DFT results

Sc2Si3N4O3 [P-421m, #113] by GGA-PBEsol -> density 3.539 g/cm³, mean distance to the nearest neighbour 1.756 Å, lattice constant a 7.440 Å, lattice constant c 4.716 Å, mean distance from Sc to its 9 nearest neighbours 2.450 Å
trigonal LN by GGA-PBEsol -> volume 11 Å³/atom; vs lab value: volume = 10.61 Å³/atom (293 K, diffraction)
TiPdGe(10-10) surface [P-62m, #189], thickness t = 9.6 Å by GGA-PBE -> mean distance to the nearest neighbour 2.568 Å, distance between the film's outermost nuclei 8.284 Å, shortest distance between two atoms 2.452 Å
cubic zinc sulphide, Cu(Zn), 25% Cu doping by GGA-PBE (remark: doubtful) -> net spin moment of the cell 0.312 μB, largest spin moment on one atom 0.121 μB
tricopper silicide (Cu3Si), (100) thin film, thickness of about 7 Å, with substitution of the outermost Cu by Au by GGA-PBEsol -> mean distance to the nearest neighbour 2.496 Å, height between the outermost atoms 6.520 Å, distance from a replaced site to the nearest atom of the rest of the film 2.432 Å
SiSeS [Pban, #50] by PBE+D3(BJ) -> theoretical widest gap near the Fermi level 1.880 eV, theoretical gap between filled and empty levels 1.880 eV
PtCuGaAs [P3m1] by MACE-MPA-0 (machine-learned potential) -> shear modulus (Hill average) 21.62 GPa, Young's modulus (Hill average) 60.28 GPa, elastic constant C11 107.1 GPa, elastic constant C12 89.76 GPa, elastic constant C13 67.48 GPa, elastic constant C33 204.5 GPa
Sn2GeCSi8 [Cm, #8] by r²SCAN -> density 3.463 g/cm³, mean distance to the nearest neighbour 2.279 Å, lattice constant a 10.92 Å, lattice constant b 3.812 Å, lattice constant c 12.60 Å, β of the conventional cell 91.59 °